Formula & Symmetry & System & Functional & Remark & Result & expt. \\
\hline
Zn5TeSe4 & I-4m2 & - & Boltzmann equation in r²SCAN & - & share of the lattice thermal conductivity that is tunnelling between modes at 300 K by the Boltzmann equation in r2SCAN 1.51 %; ratio of the best direction's lattice thermal conductivity to the worst's at 300 K by the Boltzmann equation in r2SCAN 1.48; lattice thermal conductivity in its worst direction at 300 K by the Boltzmann equation in r2SCAN 8.66 W/(m K); mean width of the phonons, as a share of their frequency, at 300 K by the Boltzmann equation in r2SCAN 1.00 %; mean lattice thermal conductivity at 300 K by the Boltzmann equation in r2SCAN 11.44 W/(m K) & - \\
Sr3Al3NbSi2O14 & P321 & - & DFT-r2SCAN & - & volume 12.8 Å³ per atom & - \\
thallium neodymium sulfide Tl5NdS4 & C2/m, monoclinic & (100)-oriented surface & DFT-r2SCAN & - & surface energy 0.11 J/m² & - \\
Y4Sb3S & R-3m, rhombohedral & - & r²SCAN+rVV10 & - & net moment 0.00 μB per atom & - \\
MgSi2 & P4332 & (221) surface & DFT-r2SCAN & perhaps lowered by a distortion & surface energy 0.40 J/m² & - \\
beta-gallium sesquioxide & C2/m, monoclinic & start: r²SCAN & G₀W₀@r²SCAN & - & least direct gap by G0W0 from r2SCAN 5.04 eV; excess of the least direct gap over the band gap by G0W0 from r2SCAN 0.09 eV & smallest direct gap 4.9 eV (β, ARPES) \\
beta-FeB & Pnma & - & DFT-r2SCAN & - & volume 8.1 Å³ per atom & volume 8.23 Å³/atom (300 K, diffraction) \\
intermetallic Ti4Co3 & R-3, rhombohedral & gap: HSE06 & an index that was given by hand & with an index that was given by hand & mask's difference in best focus between two pitches 13.9 nm; thickness for an optical density of 3 at 193 nm 40 nm; contrast of the mask's dense lines 91.2 %; film's refractive index n at 193 nm 0.96; film's extinction coefficient k at 193 nm 2.80 & - \\
AlHf3N4 & Pm-3m & - & DFT-r2SCAN & - & bulk modulus 256 GPa & - \\
SrCoRuO3(O2) & P21/c & - & r²SCAN+U & - & net moment 0.00 μB per atom & - \\
barium copper arsenide BaCu4As3 & P4/mmm, tetragonal & - & r²SCAN, with independent particles & - & film's extinction coefficient k at 365 nm 1.39; film's refractive index n at 365 nm 2.90 & - \\
palladium zinc phosphide Pd5Zn2P & Pmc21, orthorhombic & without spin polarization & DFT-r2SCAN & - & energy of formation -0.53 eV per atom & - \\
palladium platinum telluride PdPtTe3 & R-3m, rhombohedral & - & DFT-r2SCAN & - & lowest plasma frequency of any direction 2.41 eV; highest plasma frequency of any direction 4.09 eV; plasma frequency along a 4.09 eV; plasma frequency along b 4.09 eV; plasma frequency along c 2.41 eV; root-mean-square Fermi velocity 5.98 10⁵ m/s & - \\
SnSiO3 & P2/c, monoclinic & - & r²SCAN+rVV10 & - & density 4.46 g/cm³; energy above competing phases 39 meV/atom; cohesive energy 5.75 eV/atom & - \\
AlSb & F-43m & - & Boltzmann equation in r²SCAN & - & share of the lattice thermal conductivity that is tunnelling between modes at 300 K by the Boltzmann equation in r2SCAN 0.41 %; ratio of the best direction's lattice thermal conductivity to the worst's at 300 K by the Boltzmann equation in r2SCAN 1.00; lattice thermal conductivity in its worst direction at 300 K by the Boltzmann equation in r2SCAN 61.27 W/(m K); mean width of the phonons, as a share of their frequency, at 300 K by the Boltzmann equation in r2SCAN 0.17 %; mean lattice thermal conductivity in r2SCAN at 300 K 61.3 W/(m K) & thermal conductivity 0.57 W/(cm K) (cubic, 300 K) \\
tetragonal lanthanum orthovanadate & - & - & r²SCAN+rVV10 & - & volume 15.1 Å³ per atom & LaVO4 (P21/c): volume 13.91 Å³/atom (diffraction) \\